{"formula": "zinc-blende aluminium arsenide", "sg": "#216", "case": "-0.75% biaxial strain in the (001) plane", "xc": "GGA-PBE", "remark": "without LO-TO splitting", "highest zone-center phonon frequency [cm⁻¹]": 350, "experimental value": "unstrained AlAs (zinc blende, F-43m): highest zone-centre phonon 363 cm⁻¹ (Raman)"}
{"formula": "Ni6CSn2", "sg": "P-62m", "xc": "MACE-MPA-0 (machine-learned potential)", "remark": "without LO-TO splitting", "highest zone-center phonon frequency [cm⁻¹]": 424}
{"formula": "MgCdZn2S4", "sg": "Pm", "xc": "PET-MAD-S 1.6 (machine-learned potential)", "remark": "without LO-TO splitting", "highest zone-center phonon frequency [cm⁻¹]": 360}
{"formula": "boron nitride (BN)", "sg": "#187", "xc": "rev-vdW-DF2", "remark": "without LO-TO splitting", "highest zone-center phonon frequency [cm⁻¹]": 1345, "experimental value": "BN (hexagonal, AA' stacking, P63/mmc): highest zone-centre phonon 1366 cm⁻¹ (Raman spectroscopy)"}
{"formula": "NiSi2", "sg": "Fm-3m", "xc": "GGA-PBE", "remark": "without LO-TO splitting", "highest zone-center phonon frequency [cm⁻¹]": 317}
{"formula": "Hg6S3Te2Se", "sg": "P31m", "case": "on the lattice of Cd6S3Te2Se", "xc": "GGA-PBE", "remark": "without LO-TO splitting", "highest zone-center phonon frequency [cm⁻¹]": 239}
{"formula": "mercury oxide (HgO)", "sg": "#154", "case": "+0.75% biaxial strain in the (0001) plane", "xc": "PBE+D3(BJ)", "remark": "without LO-TO splitting", "highest zone-center phonon frequency [cm⁻¹]": 552}
{"formula": "NiBe", "sg": "#221", "xc": "GGA-PBE", "remark": "without LO-TO splitting", "highest zone-center phonon frequency [cm⁻¹]": 480}
{"formula": "caesium hexafluorotitanate (Cs2TiF6)", "sg": "#164", "case": "+0.75% biaxial strain in the (0001) plane", "xc": "GGA-PBEsol", "remark": "without LO-TO splitting", "highest zone-center phonon frequency [cm⁻¹]": 576}
{"formula": "ordered In0.5Ga0.5N", "sg": "#115", "case": "-1% biaxial strain in the (001) plane", "xc": "GGA-PBE", "remark": "without LO-TO splitting", "highest zone-center phonon frequency [cm⁻¹]": 603}
{"formula": "ordered Sc0.5In0.25Al0.25N", "sg": "#12", "case": "+2.4% uniaxial strain along [100]", "xc": "GGA-PBE", "remark": "without LO-TO splitting", "highest zone-center phonon frequency [cm⁻¹]": 630}
{"formula": "ordered Si0.5Sn0.5", "sg": "#166", "xc": "PBE+D3", "remark": "without LO-TO splitting", "highest zone-center phonon frequency [cm⁻¹]": 441}
{"formula": "SrYbMg4Sb4", "sg": "P2/m", "xc": "GGA-PBEsol", "remark": "without LO-TO splitting", "highest zone-center phonon frequency [cm⁻¹]": 263}
{"formula": "ordered Ge0.375Si0.625", "sg": "#35", "case": "+1.6% uniaxial strain along [010]", "xc": "GGA-PBEsol", "remark": "without LO-TO splitting", "highest zone-center phonon frequency [cm⁻¹]": 481}
{"formula": "GaAl5P3As3", "sg": "P3m1", "xc": "r²SCAN", "remark": "without LO-TO splitting", "highest zone-center phonon frequency [cm⁻¹]": 465}
{"formula": "ordered CdS0.5Se0.5", "sg": "#156", "xc": "r²SCAN", "remark": "without LO-TO splitting", "highest zone-center phonon frequency [cm⁻¹]": 261}